Computed values

CuF2 (Pnnm); HSE06; computed energy band gap 4.16 eV
Na3LiMg(SO4)3 (Ia-3, #206); HSE06; computed energy band gap 7.26 eV
SrCa(CO3)2 (R-3, #148); HSE06; computed energy band gap 6.95 eV
RbNbSe2 (P6_3/mmc, #194); DD-r2SCANH with spin-orbit coupling; computed energy band gap 1.23 eV
LiLuO2 (R-3m); r2SCAN; computed energy band gap 4.71 eV
lithium niobate-type MgTiO3; HSE06; computed energy band gap 5.11 eV [lab value: MgTiO3 (R-3): band gap 3.7 eV (298 K)]
BaPb9W10O40 (I-4, #82); r2SCAN; computed energy band gap 3.79 eV
AgCu4I5 (I-4, #82); HSE06 with spin-orbit coupling; computed energy band gap 2.31 eV
LiZn6Mo16TcO56 (P1, #1); HSE06; computed energy band gap 1.89 eV
Pb2ZrO6 (P2_1/c, #14); HSE06; computed energy band gap 1.54 eV
AlGeTe (R-3m, #166); DD-r2SCANH with spin-orbit coupling; computed energy band gap 1.29 eV
Ca5Sb4O15 (P-3c1, #165); HSE06; computed energy band gap 3.09 eV
Ca5Al2Si2N8 (Pbcn); HSE06; computed energy band gap 4.01 eV
NaTl2Cd(PO4)3 (C2/c, #15); HSE06; computed energy band gap 3.33 eV
Ag2SiS3 (C2/m); r2SCAN+rVV10; computed energy band gap 1.74 eV
SrGe3SiO9 (P3, #143); HSE06; computed energy band gap 5.33 eV
HgAl2Se2 (P-3m1, #164); HSE06; computed energy band gap 0.58 eV
LiAcMo6Se6S2 (P1, #1); DD-RSH-CAM with spin-orbit coupling; computed energy band gap 1.38 eV
RbTaTeO6 (Imma, #74); r2SCAN; computed energy band gap 3.09 eV
Sr3AlN3 (C2/m, #12); r2SCAN+rVV10; computed energy band gap 1.79 eV
Y3Ni2Si3 (Cmcm); r2SCAN; computed energy band gap 0.00 eV
W2Te2SeS (P2_1/c, #14), start: r²SCAN; GW (G0W0@r2SCAN); computed energy band gap 1.19 eV
Li2LaCoH8 (P-3m1, #164); HSE06; computed energy band gap 2.61 eV
La12PdBi6Se5 (C2/m, #12); r2SCAN+rVV10; computed energy band gap 0.00 eV
Na2Ba7Si2S7 (P31m, #157); HSE06; computed energy band gap 1.97 eV
orthorhombic CuGeO3; r2SCAN; computed energy band gap 1.72 eV [lab value: band gap 3.5 eV (orthorhombic chain germanate, optical absorption)]
Ca2Mo3O8 (P6_3mc, #186); r2SCAN; computed energy band gap 1.76 eV
InRe3N6 (I41/amd); r2SCAN; computed energy band gap 0.00 eV
Rb2In4Se7 (P31c, #159); HSE06; computed energy band gap 1.74 eV
Na2InTi(PO4)3 (Cc, #9); HSE06; computed energy band gap 4.15 eV
ZnAu2O4 (I4_1/amd, #141); HSE06; computed energy band gap 2.48 eV
CuHg2PCl2 (I-42d, #122); HSE06; computed energy band gap 1.60 eV